{"formula": "Li2SrGa2", "sg": "I4/mmm", "case": "+1% biaxial strain in the (001) plane", "xc": "PBEsol", "density of states within about 0.2 eV of the Fermi level [states/eV per atom]": 0.311, "energy relative to the unstrained cell [meV/atom]": 0.657, "mean in-plane stress, positive in tension [GPa]": 0.607}
{"formula": "CoAgAl2", "sg": "P4/mmm", "case": "+2% uniaxial strain along [001]", "xc": "PBEsol", "density of states within about 0.2 eV of the Fermi level [states/eV per atom]": 0.355, "mean Fermi velocity [10⁵ m/s]": 5.825, "spin polarisation near the Fermi level [%]": 7.60, "largest spin moment on one atom [μB]": 0.475}
{"formula": "Al3Pd2", "sg": "P-3m1", "case": "on the lattice of Al3Ni2", "xc": "PBEsol", "density of states within about 0.2 eV of the Fermi level [states/eV per atom]": 0.205, "Drude plasma energy (mean over directions) [eV]": 6.265, "Drude plasma energy (in the basal plane) [eV]": 6.678, "Drude plasma energy (along c) [eV]": 5.343, "resistivity times mean free path, ρλ (mean over directions) [10⁻¹⁶ Ω m²]": 12.86, "resistivity times mean free path, ρλ (in the basal plane) [10⁻¹⁶ Ω m²]": 11.37}
{"formula": "TiAl3N4", "sg": "P-43m", "xc": "PBEsol", "density of states within about 0.2 eV of the Fermi level [states/eV per atom]": 0.464, "largest spin moment on one atom [μB]": 0.146}
{"formula": "Ga2NAs", "sg": "R3m", "xc": "PBE", "density of states within about 0.2 eV of the Fermi level [states/eV per atom]": 0.133, "mean Fermi velocity [10⁵ m/s]": 3.884}
{"formula": "TaSi4C3Ge2", "sg": "R3m", "xc": "r²SCAN+rVV10", "density of states within about 0.2 eV of the Fermi level [states/eV per atom]": 0.323}
{"formula": "BaMn2Sb2", "sg": "I4/mmm", "xc": "PBE", "remark": "not the ground state", "density of states within about 0.2 eV of the Fermi level [states/eV per atom]": 0.858, "spin polarisation near the Fermi level [%]": -41.03, "largest spin moment on one atom [μB]": 3.292, "measured": "ordered moment = 3.83 μB (tetragonal ThCr2Si2-type, single crystal, for Mn, 6 K, single-crystal neutron diffraction)"}
{"formula": "face-centered cubic Re", "xc": "PBEsol", "density of states within about 0.2 eV of the Fermi level [states/eV per atom]": 0.855, "mean Fermi velocity [10⁵ m/s]": 7.346, "shear modulus (Hill average) [GPa]": 194.9, "Young's modulus (Hill average) [GPa]": 501.6, "elastic constant C11 [GPa]": 592.4, "elastic constant C12 [GPa]": 291.2, "measured": "Re (P63/mmc): shear modulus = 174.5 GPa (296 K), Young's modulus = 463 GPa"}
{"formula": "VPt2Se6", "sg": "C2/m", "case": "-4.5% biaxial strain in the (001) plane", "xc": "r²SCAN+rVV10", "density of states within about 0.2 eV of the Fermi level [states/eV per atom]": 0.409, "spin polarisation near the Fermi level [%]": 51.69, "largest spin moment on one atom [μB]": 1.620}
{"formula": "ZrTe2", "sg": "P-3m1", "case": "at 6 GPa", "xc": "LDA", "density of states within about 0.2 eV of the Fermi level [states/eV per atom]": 0.382, "mean Fermi velocity [10⁵ m/s]": 5.933, "Drude plasma energy (mean over directions) [eV]": 3.997, "Drude plasma energy (in the basal plane) [eV]": 4.545, "Drude plasma energy (along c) [eV]": 2.573, "resistivity times mean free path, ρλ (mean over directions) [10⁻¹⁶ Ω m²]": 20.50}
{"formula": "rock-salt TiN", "sg": "Fm-3m", "xc": "revPBE", "remark": "doubtful", "density of states within about 0.2 eV of the Fermi level [states/eV per atom]": 0.422}
{"formula": "Cu3Sn", "sg": "P63/mmc", "case": "+1.5% uniaxial strain along [1-100]", "xc": "r2SCAN", "remark": "doubtful", "density of states within about 0.2 eV of the Fermi level [states/eV per atom]": 0.276}
{"formula": "TaWTe4", "sg": "P-6m2", "xc": "revTPSS", "density of states within about 0.2 eV of the Fermi level [states/eV per atom]": 0.522}
{"formula": "NiSb2Te4", "case": "sheet, +2% biaxial strain in its plane", "xc": "PBEsol", "density of states within about 0.2 eV of the Fermi level [states/eV per atom]": 0.912}
{"formula": "Nb3Mo5", "sg": "C2/m", "xc": "PBEsol", "density of states within about 0.2 eV of the Fermi level [states/eV per atom]": 0.527}
{"formula": "Si2GeSn", "sg": "P3m1", "xc": "WC", "density of states within about 0.2 eV of the Fermi level [states/eV per atom]": 0.109}
{"formula": "Ga2S3", "sg": "R-3c", "case": "on the lattice of In2S3", "xc": "PBEsol", "remark": "doubtful", "density of states within about 0.2 eV of the Fermi level [states/eV per atom]": 0.025}
{"formula": "Ru2Ni", "sg": "P-3m1", "xc": "rSCAN", "density of states within about 0.2 eV of the Fermi level [states/eV per atom]": 1.371, "mean Fermi velocity [10⁵ m/s]": 3.778}
{"formula": "Ag2CuSn", "sg": "P3m1", "case": "at 2.5 GPa", "xc": "PBEsol", "density of states within about 0.2 eV of the Fermi level [states/eV per atom]": 0.337}
{"formula": "B2 TiAu", "xc": "PW91", "density of states within about 0.2 eV of the Fermi level [states/eV per atom]": 1.101, "mean Fermi velocity [10⁵ m/s]": 2.820, "spin polarisation near the Fermi level [%]": 27.26, "shear modulus (Hill average) [GPa]": 23.25, "largest spin moment on one atom [μB]": 0.893, "measured": "TiAu (orthorhombic Pmma): ordered moment = 0.15 μB (for Ti, neutron diffraction)"}
{"formula": "WMo", "sg": "Cmmm", "case": "-2% biaxial strain in the (001) plane", "xc": "LDA", "remark": "doubtful: the k-mesh, or the interpolation on it, may be too coarse", "density of states within about 0.2 eV of the Fermi level [states/eV per atom]": 0.565}
{"formula": "AlZn", "sg": "P-6m2", "xc": "PBE", "density of states within about 0.2 eV of the Fermi level [states/eV per atom]": 0.353, "mean Fermi velocity [10⁵ m/s]": 14.84}
{"formula": "C15 LaIr2", "case": "-4.5% biaxial strain in the (001) plane", "xc": "WC", "density of states within about 0.2 eV of the Fermi level [states/eV per atom]": 0.618}
{"formula": "MoNb4C2N3", "sg": "R-3m", "case": "at 5 GPa", "xc": "r2SCAN", "remark": "doubtful: the k-mesh, or the interpolation on it, may be too coarse", "density of states within about 0.2 eV of the Fermi level [states/eV per atom]": 0.476}
{"formula": "tetragonal CsO2", "sg": "I4/mmm", "case": "+2% biaxial strain in the (001) plane", "xc": "AM05", "density of states within about 0.2 eV of the Fermi level [states/eV per atom]": 2.326, "mean Fermi velocity [10⁵ m/s]": 0.905, "energy relative to the unstrained cell [meV/atom]": 1.539, "mean in-plane stress, positive in tension [GPa]": 0.761}
{"formula": "PdNi3Si2", "sg": "P-3m1", "case": "at 1.5 GPa", "xc": "optB86b-vdW", "density of states within about 0.2 eV of the Fermi level [states/eV per atom]": 0.546}
{"formula": "TiVMn2B2", "sg": "Fmm2", "case": "+1.5% shear strain between [010] and [100]", "xc": "PBEsol", "density of states within about 0.2 eV of the Fermi level [states/eV per atom]": 0.842, "spin polarisation near the Fermi level [%]": 9.37, "largest spin moment on one atom [μB]": 0.328, "energy relative to the unstrained cell [meV/atom]": 1.607, "shear stress [GPa]": 3.534}
{"formula": "NiCo2Ag", "sg": "P4/mmm", "xc": "LDA (VWN)", "density of states within about 0.2 eV of the Fermi level [states/eV per atom]": 1.518, "mean Fermi velocity [10⁵ m/s]": 2.361, "spin polarisation near the Fermi level [%]": -79.57, "largest spin moment on one atom [μB]": 1.750}
{"formula": "NbMo", "sg": "Cmmm", "case": "-1.5% biaxial strain in the (100) plane", "xc": "PBEsol", "density of states within about 0.2 eV of the Fermi level [states/eV per atom]": 0.597, "mean Fermi velocity [10⁵ m/s]": 8.020, "energy relative to the unstrained cell [meV/atom]": 10.88, "mean in-plane stress, positive in tension [GPa]": -6.864}
{"formula": "RuCoMnNi", "sg": "Pmmm", "xc": "r2SCAN", "density of states within about 0.2 eV of the Fermi level [states/eV per atom]": 1.070, "mean Fermi velocity [10⁵ m/s]": 2.923, "spin polarisation near the Fermi level [%]": -2.37, "largest spin moment on one atom [μB]": 3.516}
{"formula": "In", "sg": "Fm-3m", "xc": "PBE", "density of states within about 0.2 eV of the Fermi level [states/eV per atom]": 0.485, "shear modulus (Hill average) [GPa]": 3.05, "Young's modulus (Hill average) [GPa]": 8.89, "elastic constant C11 [GPa]": 35.60, "elastic constant C12 [GPa]": 34.65, "elastic constant C44 [GPa]": 8.03, "measured": "In (I4/mmm): Young's modulus = 11 GPa (293 K); In (face-centred tetragonal, I4/mmm): shear modulus = 3.73 GPa"}
{"formula": "FeNiB2", "sg": "Amm2", "xc": "TPSS", "density of states within about 0.2 eV of the Fermi level [states/eV per atom]": 0.312, "mean Fermi velocity [10⁵ m/s]": 4.125, "spin polarisation near the Fermi level [%]": 19.39, "largest spin moment on one atom [μB]": 1.246}